DFT results

Formula & Symmetry & Case & Method & Result & measured \\
\hline
Pb3O4 & Pbam & -0.5% uniaxial strain along [100] & SOGGA11 & calculated smallest direct gap 2.045 eV & - \\
Ba$_{2}$AlO$_{3}$Br & P4/nmm, #129 & - & MS1 & volume 19.1 Å³/atom & - \\
Si3Ge5O16 & P1 & at 1.5 GPa & HSE12 & calculated smallest direct gap 6.751 eV & - \\
FeV$_{2}$S$_{6}$ & C2/m, #12 & - & rev-vdW-DF2 & volume 16.8 Å³/atom & - \\
Mo$_{2}$Cu$_{3}$Ni$_{3}$ & P$\bar{6}$m2, #187 & +1.2% shear strain between [0001] and [11-20] & GGA-PBEsol & density of states within about 0.2 eV of the Fermi level 1.297 states/eV per atom; energy relative to the unstrained cell 0.414 meV/atom; shear stress 0.907 GPa & - \\
Sn$_4$Mn$_6$YGe$_2$ & P6/mmm, No. 191 & - & GGA-PBE & largest spin moment on one atom 2.280 μB & ordered moment 2.19 μB (hexagonal, Ge on 2c, single crystal, for Mn, 1.5 K, single-crystal neutron diffraction) \\
HfH$_{2}$Te$_{2}$ & C2/m, #12 & - & r²SCAN & density of states within about 0.2 eV of the Fermi level 0.115 states/eV per atom & - \\
Y4Po3Te & Pm-3m & - & PET-MAD-S 1.6 (machine-learned potential) & elastic constant C11 127.5 GPa; elastic constant C12 15.31 GPa; elastic constant C44 -1.87 GPa & - \\